Calculated properties

According to DFT-PBEsol, SrCaO₂ [#164] has a theoretical E_g of 3.01 eV.
At the hybrid DFT (HSE06) level, MgCdZnSe3 [P63mc] (at 3 GPa) shows a theoretical E_g of 2.27 eV.
At the optB88-vdW level, PdCu₂Zn₂ [#166] shows a theoretical E_g of 0.00 eV.
At the Hartree-Fock level, In₄Ga₃AlAs₈ [#115] (under uniaxial strain of -3% in the [110] direction) shows a theoretical E_g of 6.56 eV.
At the hybrid DFT (HSE06) level, Cs₃Rb₂CuBiSb [#160] shows a theoretical E_g of 1.22 eV.
At the hybrid DFT (HSE06) level, CsNa₂TaTeSe₃ [#8] shows a theoretical E_g of 2.54 eV.
According to vdW-DF-cx, ZrNi₂Sn [#194] (lattice parameters set to ZrNi₂Ge values) has a theoretical E_g of 0.00 eV. Experiment gives unstrained ZrNi2Sn (Heusler, Fm-3m) a band gap of 0 eV (a metal, no gap).
According to DFT-PBEsol, Rb2Cu2TiS4 [P42/mcm] (+1% biaxial strain in the (001) plane) has a theoretical E_g of 1.63 eV. Measurements on unstrained Rb2Cu2TiS4 (P42/mcm) find a band gap of 2.19 eV (optical absorption).
At the DFT-PBEsol level, Ba₂Ag₃Se₂P₂ [#139] shows a theoretical E_g of 0.00 eV.
At the rSCAN level, LaPd2Sb [Fm-3m] shows a theoretical E_g of 0.00 eV.
At the PBEsol+DMFT level, VRuCo₂ [#123] shows a theoretical E_g of 0.00 eV.
According to hybrid DFT (HSE06), PtAu₂InBi [#156] has a theoretical E_g of 0.00 eV.
According to QSGW, SnC [#194] has a theoretical E_g of 0.38 eV.
According to HSE06+D3, HfSe₃ [#11] has a theoretical E_g of 1.01 eV. When it is measured, the optical gap is 1.02 eV (ZrSe3 type, diffuse reflectance spectroscopy).
According to hybrid DFT (HSE06), Pt₂NiAl₃ [#115] (under 12 GPa) has a theoretical E_g of 0.00 eV.
At the hybrid DFT (HSE06) level, LuInSn₂ [#129] (under +3% shear between [110] and [001]) shows a theoretical E_g of 0.00 eV.
According to TASK, Pb₄SnSe₃Te₂ [#107] (under biaxial strain of -1% in the (001) plane) has a theoretical E_g of 1.04 eV.
According to r2SCAN+D3(BJ)-ATM, C₃H₁₂AlN [#160] (under 3 GPa) has a theoretical E_g of 5.92 eV.
At the QSGW level, urea (CH4N2O) [P-421m] shows a theoretical E_g of 8.98 eV. Measurements on CH4N2O (P-421m) find an optical gap of 6.18 eV (optical data).
According to HSE06+D3, C2H7N3O2 [P-1] (+2.4% biaxial strain in the (010) plane, other dimensions held) has a theoretical E_g of 5.28 eV.
At the DFT-PBEsol level, Y3CoInS7 [P63] shows a theoretical E_g of 0.00 eV.
According to hybrid DFT (HSE06), W₆Mo₃Cr₃C₇N₅ [#1] (under biaxial strain of +1% in the (001) plane) has a theoretical E_g of 0.00 eV.
At the DFT (r2SCAN) level, N [#194] shows a theoretical E_g of 7.67 eV. In the lab, N2 (Pa-3) shows an optical gap of 8.5 eV (film, 6 K, VUV absorption).
According to HSE12s, Mg₃RuPd₂Sn₃ [#189] has a theoretical E_g of 0.00 eV.